Pt2Ni3Cu5 (space group C2/m, #12), under uniaxial strain of +3% in the [100] direction, other dimensions fixed
functional: PBE
energy relative to the unstrained cell: 9.524 meV/atom
uniaxial stress, positive in tension: 7.903 GPa

In2BSb2As (space group Imm2, #44)
functional: PBEsol
formation energy: 0.21 eV per atom

ordered In0.75Ga0.25Se (space group I-42m, #121), under uniaxial strain of -1.5% in the [001] direction
functional: r2SCAN
volume: 27.1 Å³ per atom

Hf2SnSiO8 (space group I-4m2, #119), (001) in-plane biaxial strain of +3%
functional: PBE
mean electron effective mass: 0.53 electron masses

LaB6 (space group Pm-3m), at 10 GPa
functional: PET-MAD-S 1.6 (machine-learned potential)
volume: 9.7 Å³ per atom
experimental value: LaB6 (Pm-3m) at ambient pressure: volume = 10.26 Å³/atom (diffraction)

CaSO4 (space group F-43m, #216), under uniaxial strain of -1% in the [111] direction
functional: PBE
remark: doubtful
hole mass (harmonic mean over directions): 3.935 m_e

MnPdTe2 (space group P-3m1, #164), under uniaxial strain of -1.5% in the [0001] direction
functional: PBEsol
volume: 20.9 Å³ per atom

ordered Ga0.5Al0.5N (space group P3m1, #156), (0001) in-plane biaxial strain of -0.5%
functional: PBE
energy relative to the unstrained cell: 0.785 meV/atom
mean in-plane stress, positive in tension: -2.177 GPa

BaCaMg2Zn2 (space group Amm2), -1% biaxial strain in the (100) plane
functional: MACE-MPA-0 (machine-learned potential)
energy relative to the unstrained cell: 0.864 meV/atom
mean in-plane stress, positive in tension: -0.532 GPa

YGa2N3 (space group P-3m1, #164)
functional: PBE
volume: 11.4 Å³ per atom

W2TeO9 (space group Cmmm, #65), +1.5% shear deformation between [001] and [010]
functional: PBE
remark: doubtful
hole mass (harmonic mean over directions): 1.705 m_e

ScFe6Ge6 (space group P6/mmm), spins ferromagnetic
functional: PBE
density of states within about 0.4 eV of the Fermi level: 0.792 states/eV per atom
spin polarisation near the Fermi level: -21.64 %
largest spin moment on one atom: 1.893 μB
experimental value: ScFe6Ge6 (P6/mmm): ordered moment = 1.52 μB (for Fe, 2 K, powder neutron diffraction)

Bi3Te2O (space group P-3m1, #164)
functional: PBE+D3(BJ)
density of states within about 0.4 eV of the Fermi level: 0.326 states/eV per atom

ordered Ta1.5Nb0.5O5 (space group Pmm2, #25)
functional: PET-OMat-S (machine-learned potential)
volume: 12.9 Å³ per atom

VNbO4 (space group Cmmm), +3.6% biaxial strain in the (001) plane
functional: PBEsol
net magnetic moment: 0.28 μB per atom

Fe2CoPd5 (space group P4/mmm, #123)
functional: PBEsol
volume: 13.5 Å³ per atom

ordered Zr0.5Ti0.5Ge (space group R-3m, #166), under uniaxial strain of +1.6% in the [0001] direction, other dimensions fixed
functional: PBE
mean distance to the nearest neighbour: 2.655 Å
shortest distance from Ti to its first shell of neighbours: 2.625 Å
longest distance from Ti to its first shell of neighbours: 2.625 Å

ordered Zr0.75Hf0.25O2 (space group P4/mmm, #123), external pressure of 1.5 GPa
functional: LDA
mean electron effective mass: 0.77 electron masses

ordered Hf0.4Zr0.6O2 (space group R-3m, #166), external pressure of 4 GPa
functional: PBE
computed smallest direct gap: 3.715 eV

InSc2AlN4 (space group P3m1, #156)
functional: PET-OMAD-S (machine-learned potential)
lowest optical phonon at the zone centre (negative if imaginary): 47.24 cm⁻¹

zincblende MgS
functional: PBEsol
bulk modulus: 58 GPa
experimental value: MgS (Fm-3m): bulk modulus = 78.9 GPa

WHfS2Se2 (space group Pm, #6)
functional: LDA
computed band gap: 0.00 eV

PbCdS2 (space group P-6m2, #187), in the PbCdSe2 lattice
functional: LDA
remark: doubtful: a control may not isolate what it is meant to, or may not be quite as described
density of states within about 0.2 eV of the Fermi level: 0.395 states/eV per atom

ordered In0.75Al0.25N (space group Pm, #6), (100) in-plane biaxial strain of -0.75%
functional: r2SCAN
mean electron effective mass: 0.11 electron masses